DFT results

WC-type MoN (P-6m2), +3% biaxial strain in the (0001) plane, other dimensions held / WC / density of states N(E) averaged over approximately E_F ± 0.2 eV: 0.579 states/eV per atom / ⟨v_F⟩: 5.875 10⁵ m/s
Li2CeAs2 (P-3m1) / PBE / E_f: -0.99 eV per atom
YSc2Al2N5 (R-3m) / PBEsol / calculated band gap E_g: 0.33 eV
RbPb2I5 (I4/mcm), +2.25% biaxial strain in the (110) plane / PBEsol / relative change in the (110) interplanar spacing: -0.850 %
Rb3CuO2 (R-3c), +1.5% shear strain between [0001] and [11-20] / PBE / average nearest-neighbor distance ⟨d_NN⟩: 2.362 Å / shortest Cu–neighbor distance in the first coordination shell: 1.820 Å / maximum first-shell Cu–neighbour separation r_max: 1.820 Å
VGe2Sb (R3m), +3.6% biaxial strain in the (0001) plane / LDA / volume per atom: 19.7 Å³/atom
Ta3Nb3C2N4 (Pm), -1% biaxial strain in the (010) plane / PBE / density of states N(E) averaged over approximately E_F ± 0.4 eV: 0.238 states/eV per atom / E_strained − E_unstrained: 4.802 meV per atom / average of the two in-plane principal stresses (tension taken as positive): -6.438 GPa
MnFeCo2Ni4 (Pmm2), +2.4% uniaxial strain along [001] / PBEsol / unit cell dimension a: 3.465 Å / lattice parameter b: 3.473 Å / c: 7.147 Å / volumetric mass density: 8.945 g/cm³ / average nearest-neighbor distance ⟨d_NN⟩: 2.452 Å / shortest Fe–neighbor distance in the first coordination shell: 2.448 Å
Co4GeSi3 (R3), at 16 GPa / LDA (remark: without LO-TO splitting) / top zone-centre optical mode: 477 cm⁻¹
GaSe, nanosheet / PBE / ionization energy: 5.80 eV
BaHfGe2Cl (Cc), +1.2% uniaxial strain along [100] / PET-MAD-S 1.6 (machine-learned potential) / volume per atom: 25.9 Å³/atom
Pb3ZrTi2O9 (Pm) / PBE / calculated direct band gap: 2.250 eV
BaFe2PAs (I4mm), -3% biaxial strain in the (110) plane / PBEsol / density of states N(E) averaged over approximately E_F ± 0.2 eV: 0.547 states/eV per atom / E_strained − E_unstrained: 21.19 meV per atom / average of the two in-plane principal stresses (tension taken as positive): -6.599 GPa
WMoTe4 (Cm), at 4 GPa / PBE+D3(BJ) / maximum first-shell Te–neighbour separation r_max: 2.707 Å / volumetric strain: -6.504 %
Cs4SeS4 (P-43m), +1.5% biaxial strain in the (111) plane / HSE06@PBE / calculated band gap E_g: 1.98 eV
BaSrTi2O6 (Fm-3m), +1% biaxial strain in the (111) plane / PBE / E_strained − E_unstrained: 2.560 meV per atom / average of the two in-plane principal stresses (tension taken as positive): 3.461 GPa
LaTaO4 (P-4m2), on the lattice of LuTaO4 / PBEsol / lowest zone-center optical phonon frequency (negative if imaginary): -117.8 cm⁻¹
β-SnSe, -2% uniaxial strain along [100] / rev-vdW-DF2 / unit cell dimension a: 4.180 Å / lattice parameter b: 11.77 Å / c: 4.322 Å / volumetric mass density: 6.176 g/cm³ / average nearest-neighbor distance ⟨d_NN⟩: 2.747 Å / shortest Se–neighbor distance in the first coordination shell: 2.747 Å; vs observed: unstrained SnSe (Pnma): density 6.179 g/cm³ (273 K)
In2Ge2O7 (Fd-3m), at 3 GPa / revPBE+D3(BJ) / volume per atom: 10.7 Å³/atom; vs observed: In2Ge2O7 (C2/m) at ambient pressure: volume 12.73 Å³/atom (300 K, diffraction)
LuAgV4O12 (P-1) / PBEsol / bulk elastic modulus: 35 GPa
VMoO5, nanosheet, +2% uniaxial strain in its plane, at right angles to a shortest lattice vector / HSE03 (remark: doubtful) / magnetization M: 0.14 μ_B/atom
Mg2Bi2O7 (C2/m) / SevenNet-0 (machine-learned potential) (remark: without LO-TO splitting) / top zone-centre optical mode: 718 cm⁻¹
Hf3GeO8 (Cmmm), at 12 GPa / HSE06@PBE / calculated direct band gap: 3.026 eV
Y3Sc2InN6 (Cm), -2.25% biaxial strain in the (010) plane, other dimensions held / LDA / CBM effective mass: 0.33 m_0
Ca3Zr3Sn2C2 (P-4m2) / PBEsol / density of states N(E) averaged over approximately E_F ± 0.2 eV: 0.501 states/eV per atom
Co4HfZrSi4 (Cmmm) / PBE / density of states N(E) averaged over approximately E_F ± 0.2 eV: 0.538 states/eV per atom
Hf2TiMoO8 (P2/m) / SevenNet-l3i5 (machine-learned potential) / lowest zone-center optical phonon frequency (negative if imaginary): -242.9 cm⁻¹
In2Te3, nanosheet / PBE / average nearest-neighbor distance ⟨d_NN⟩: 2.957 Å / vertical distance between the top and bottom atoms: 7.085 Å / unit cell dimension a: 4.273 Å / average In-site bond length (6 nearest neighbors): 3.044 Å
ScAlO3 (Cm) / PBE / CBM effective mass: 1.97 m_0
PdBi (P63/mmc) / PBEsol (remark: without LO-TO splitting) / top zone-centre optical mode: 186 cm⁻¹
Ti (Im-3m) / PBEsol / density of states N(E) averaged over approximately E_F ± 0.2 eV: 2.150 states/eV per atom / ⟨v_F⟩: 3.108 10⁵ m/s
AlYO3 (P3m1) / PBE / Debye temperature Θ_D from the average sound velocity: 445.4 K